SnGe3 (P-4m2); PET-OMat-S (machine-learned potential); average volume per atom 27.0 Å^3/atom
La8Te (P-62m); PBEsol; D_calc 6.762 g/cc; avg. NN distance rNN 3.376 angstrom; lattice parameter a 9.579 angstrom; c-axis lattice parameter 3.828 angstrom; average Te-site bond length (6 nearest neighbors) 3.225 angstrom
fluorite-type SiO2 (Fm-3m); PBE; total-energy difference E − E_C2221 1269 meV atom⁻¹
BiTb2O2 (I4/mmm), -3% isotropic strain within the (100) plane; PET-OMat-S (machine-learned potential); average volume per atom 20.0 Å^3/atom
covellite CuS; LDA; ΔHf -0.32 eV/atom [lab value: formation enthalpy = -53.1 kJ/mol (covellite, 298.15 K)]
TaTe4 (P4/mcc); PET-OMat-S (machine-learned potential); average volume per atom 30.0 Å^3/atom [lab value: TaTe4 (P4cc): volume = 28.89 Å³/atom (diffraction)]
GeSiO4 (P21/c); LDA; theoretical smallest direct gap 2.752 eV
MnCo2Fe3 (P-3m1), (10-10) in-plane biaxial strain of +2%, no out-of-plane cell relaxation; PBEsol; electronic density of states near the Fermi level (within about 0.2 eV) 0.941 states/eV per atom; largest on-site spin moment 2.685 μ_B; total energy per atom referenced to zero strain 12.34 meV atom⁻¹; ⟨σ∥⟩ (tension positive) 8.432 GPa
MoV2TaSi4 (Pmmm), under 4 GPa; PBEsol; lattice parameter a 3.280 angstrom; unit-cell parameter b 4.339 angstrom; c-axis lattice parameter 7.562 angstrom; D_calc 7.578 g/cc; avg. NN distance rNN 2.492 angstrom; average Mo-site bond length (12 nearest neighbors) 2.686 angstrom
AlSc3N4 (P4/mmm), uniaxial [110] strain of +1.2%; PET-OMAD-S+D3(BJ) (machine-learned potential); average volume per atom 10.4 Å^3/atom
ScGe2SbTe5 (P3m1), +1.6% [1-100] uniaxial strain, lateral dimensions fixed; LDA; theoretical band gap Eg 0.35 eV
GeO2, free-standing 2D crystal; PBEsol; ionisation energy 8.50 eV
Mo4Ti3ZrSi8 (C2); MACE-MPA-0 (machine-learned potential) (remark: doubtful: it relaxed to a cell whose proportions differ from the given one's by over 8%; without LO-TO splitting); highest Γ-point phonon frequency 326 1/cm
Cd4SSeTe2 (P3m1); PBEsol; average volume per atom 30.0 Å^3/atom
TiGeSi (F222), uniaxial [100] strain of +1.5%; PBE; electronic density of states near the Fermi level (within about 0.2 eV) 0.356 states/eV per atom
InBNP (P-6m2); mBJ; conduction-band effective mass 0.36 m₀